{"compound": "WIr2Co", "space_group": "No. 38", "method": "PBEsol+SOC", "density of electronic states g(E) within roughly 0.2 eV on either side of the Fermi level [states/eV per atom]": 0.689, "maximum local spin moment [μ_B]": 0.636, "magnitude of the largest atomic orbital magnetic moment [μ_B]": 0.036}
{"compound": "Al3Y3AgCuIn", "space_group": "P-6", "method": "PET-MAD-S 1.6 (machine-learned potential)", "ΔEf [eV/atom]": -0.5}
{"compound": "VTi2Si3C6", "space_group": "No. 156", "method": "r²SCAN+rVV10", "reflectance at 589 nm [%]": 36.19, "real refractive index (589 nm)": 3.848, "absorption index k at 589 nm": 0.787, "real refractive index (193 nm)": 1.781, "absorption index k at 193 nm": 1.817}
{"compound": "Ag8In2SnPbSb4", "space_group": "Cmmm", "method": "HSEsol", "theoretical electronic band gap [eV]": 0.0}
{"compound": "TiRhCu4", "space_group": "No. 216", "method": "r²SCAN-L", "density of electronic states g(E) within roughly 0.2 eV on either side of the Fermi level [states/eV per atom]": 0.765}
{"compound": "C5FeO5", "space_group": "No. 15", "system": "at 0.5 gigapascals", "method": "HSE06+D3", "atomic volume [Å³ per atom]": 15, "measured": "C5FeO5 (C2/c) at ambient pressure: volume 16.01 Å³/atom (diffraction)"}
{"compound": "SrNbF6", "space_group": "Fm-3m", "method": "PBEsol+DMFT", "largest lasting magnetic moment of any d shell in the paramagnetic regime [μ_B]": 0.913, "maximum short-time (τ = 0) d-shell moment [μ_B]": 1.316}
{"compound": "TaMnCo2", "space_group": "No. 123", "system": "magnetic configuration: parallel", "method": "r2SCAN meta-GGA", "total magnetic moment per atom [Bohr magnetons per atom]": 0.9}